Simulation summary

## PtCoO2 [R-3m], (11-20) surface, 4.2 Å film
PW91 results
work function φ: 4.59 eV

## orthorhombic TiPdSi<sub>2</sub>(0 1 0) surface [Pmc2<sub>1</sub>, No. 26], 9.5 Å thick film
optB88-vdW results
remark: doubtful: it includes the strain energy of another functional's geometry
surface energy per unit area: 1.50 J/m2

## α-TiCl3 [R-3], sheet, 2 layers
PBE+D3(BJ) results
DOS near E<sub>F</sub> (about ±0.2 eV): 0.671 states/eV per atom
spin polarization near the Fermi level: 99.98 %
highest spin moment of any atom: 0.740 μ_B

## cubic Al<sub>3</sub>BP<sub>4</sub> [P-43m, No. 215]
DFT-HSE06 results
theoretical electronic band gap: 1.91 eV

## InSe, Sn at the In position in a sheet, 1 of 24 replaced
HSE06+D3(BJ) results
remark: doubtful
M<sub>tot</sub> per cell: 1 μ_B

## cubic LiRhAl<sub>2</sub>(1 1 0) surface [Fm-3m, No. 225], 6.4 Å thick film
DFT-PBE results
work function φ: 4.18 eV

## HfZrTiN3 [P3m1], Bi substituting for Zr, 1 in 4
DFT-PBE results
unit-cell edge length a: 3.204 Å
unit-cell parameter c: 7.803 Å
mean distance between the dopant and its 6 nearest neighbours: 2.415 Å
relative change in volume per atom: 3.452 %

## rhombohedral BiSbSe<sub>2</sub>Te [R-3m, No. 166], two-dimensional crystal, layer count 1
HSE06@PBE results
theoretical E<sub>g</sub>^dir: 1.806 eV
observed: bulk BiSbSe2Te (alloy, R-3m): band gap = 0.26 eV (5 K, onset of infrared transmittance)

## FeSi-type PtAl, Ga at the Al position, 1 of 16 replaced
DFT-PBE results
remark: doubtful
DOS near E<sub>F</sub> (about ±0.4 eV): 0.181 states/eV per atom

## MnSe, (001)-oriented film, ca. 10 Å thick
DFT (LDA) results
work function φ: 4.40 eV

## PdNi5 [C2/m]
PET-OMat-S (machine-learned potential) results
atomic volume: 11.6 Å³ per atom

## tetragonal Hf<sub>2</sub>GeSiO<sub>8</sub> [I-4, No. 82], vanadium at the Hf position (site 2 of 2), 1 of 4 replaced
DFT-PBEsol results
unit-cell edge length a: 4.756 Å
unit-cell parameter c: 10.20 Å
mean distance between the dopant and its 8 nearest neighbours: 2.098 Å
relative change in volume per atom: -2.885 %

## orthorhombic ordered Mo<sub>0.75</sub>W<sub>0.25</sub>S<sub>2</sub> [Imm2, No. 44], neutral W antisite on the Mo site (site 1 of 2), 24 atoms/cell
r2SCAN+D3(BJ) results
average outward movement of the atoms coordinating the defect site: -0.002 Å
largest atomic shift in the host crystal: 0.007 Å

## GeSiO4 [P321]
DFT-r2SCAN results
theoretical electronic band gap: 4.57 eV

## monoclinic WSSe [Pm, No. 6], two-dimensional crystal, 4 layers thick
PBE+D3(BJ) results
average nearest-neighbor distance: 2.450 Å
separation of the outermost nuclei along the surface normal: 22.22 Å
average spacing between adjacent layers: 6.306 Å

## 3C-SiC [F-43m], (110) surface, 9.3 Å film, hydrogen-capped
DFT-PBEsol results
surface energy referenced to the bulk and molecular H<sub>2</sub>: -0.043 J/m2